First-principles data

| Formula | Space group | System | Method | Remark | Average volume per atom [A^3/atom] | experimental value |
|---|---|---|---|---|---|---|
| CSi3 | Cmcm, #63 | - | PBEsol | - | 14.7 | - |
| CdZnSn2O6 | R3 | +3% biaxial strain in the (10-10) plane | PBEsol | - | 12.6 | - |
| MgSn5O6 | P4mm | -0.8% biaxial strain in the (001) plane | PBE+D3(BJ) | - | 17.2 | - |
| LaP5 | P21/m, #11 | - | PBE | doubtful: this method may have relaxed the cell to another structure than the given one | 21.0 | - |
| 2H-AlCuO2 | P63/mmc, #194 | under 3 GPa | PBE | - | 10.1 | AlCuO2 (P63/mmc) at ambient pressure: volume = 9.99 Å³/atom (diffraction) |
| ordered Na0.5Li0.5S | P-6m2, #187 | - | MACE-MPA-0 (machine-learned potential) | - | 19.8 | - |
| quartz (SiO2) | P3221, #154 | ε_[1-100] = +3%, uniaxial | PET-OMAD-S (machine-learned potential) | - | 13.2 | unstrained SiO2 (P3221): volume = 12.57 Å³/atom (diffraction) |
| Sb2FeNiS2 | Pm, #6 | - | PET-OMat-S (machine-learned potential) | - | 17.7 | - |
| AlN | Fm-3m | - | r²SCAN+SOC | - | 8.2 | AlN (P63mc): volume = 10.43 Å³/atom (diffraction) |
| Na2S | P63/mmc, #194 | - | LDA | - | 18.9 | Na2S (Fm-3m): volume = 23.39 Å³/atom (diffraction) |
| Pb3Ge5 | P3m1, #156 | - | PET-MAD-S 1.6 (machine-learned potential) | - | 28.9 | - |
| ordered Ga0.75Al0.25P | R3m, #160 | under 4.5 GPa | PBE | - | 19.8 | - |
| Heusler LiAg2In | Fm-3m, #225 | ε_[111] = +1%, uniaxial | CHGNet 0.3.0 (machine-learned potential) | - | 18.4 | unstrained LiAg2In (Fm-3m): volume = 17.72 Å³/atom (diffraction) |
| GeBiSbTe4 | I-4m2, #119 | under 0.5 GPa | PET-OMat-S (machine-learned potential) | - | 32.8 | - |
| Hf3Ni2Si3 | Cmcm | - | PBE | - | 15.3 | volume = 15.35 Å³/atom (diffraction) |
| NbMoO5 | Amm2, #38 | - | SevenNet-0 (machine-learned potential) | - | 14.2 | - |
| In2SSe2 | P-3m1, #164 | -2% (0001) biaxial strain | LDA | - | 23.3 | - |
| LuS | F-43m | - | PBE | - | 26.4 | LuS (Fm-3m): volume = 19.12 Å³/atom (diffraction) |
| In3GaO6 | R32 | R32 order with 38% unlike pairs | SevenNet-l3i5 (machine-learned potential) | - | 12.4 | - |
| ordered Ta0.5Nb0.5WO4 | Cmmm, #65 | - | PET-OMAD-S (machine-learned potential) | - | 11.4 | - |
| Pd2InSb | Pmma, #51 | +1% (010) biaxial strain | CHGNet 0.3.0 (machine-learned potential) | - | 20.7 | - |
| YSc4N5 | Immm | -0.8% biaxial strain in the (001) plane | PET-OMAD-S+D3(BJ) (machine-learned potential) | - | 11.4 | - |
| WCuAl4 | Cmme, #67 | - | PET-MAD-S 1.6 (machine-learned potential) | - | 16.1 | - |
| 1T-Li2MnO2 | - | - | CHGNet 0.3.0 (machine-learned potential) | - | 9.6 | volume = 9.38 Å³/atom (diffraction) |
| GaB2N3 | Cmcm | - | r²SCAN+rVV10 | - | 9.8 | - |
| Li2MnN2 | P-3m1, #164 | ε_[1-100] = -0.75%, uniaxial | r²SCAN | - | 8.2 | - |
| RbVCl3 | P63/mmc, #194 | +2.25% (0001) biaxial strain | r²SCAN | - | 27.5 | unstrained RbVCl3 (P63/mmc): volume = 25.77 Å³/atom (diffraction) |
| H2NiO2 | P-3m1, #164 | under 1 GPa | r²SCAN+rVV10 | - | 7.3 | H2NiO2 (P-3m1) at ambient pressure: volume = 7.80 Å³/atom (293 K, diffraction) |
| In2AlP3 | P-3m1, #164 | - | PET-OMat-S (machine-learned potential) | - | 19.5 | - |
| Cd4TeSe3 | P-43m | - | PET-OMat-S (machine-learned potential) | - | 31.5 | - |
| ordered Cs0.5Rb0.5I | P-3m1, #164 | - | PBEsol | - | 52.1 | - |
| Ga2S2Te | I41md, #109 | +0.8% (001) biaxial strain | PBEsol | - | 25.4 | - |